Gd2OS2 (P21/c): calculated and measured properties

Volume. Experiment gives 19.89 Å³/atom (293 K, diffraction). Calculations give 19.47 Å³/atom with PET-OMat-S+D3(BJ) (machine-learned potential), 20 Å³/atom with r2SCAN meta-GGA, 19.29 Å³/atom with DFT (PBEsol), 20.32 Å³/atom with PBE+U, 19.75 Å³/atom with r²SCAN+rVV10 and 20.17 Å³/atom with DFT (PBE).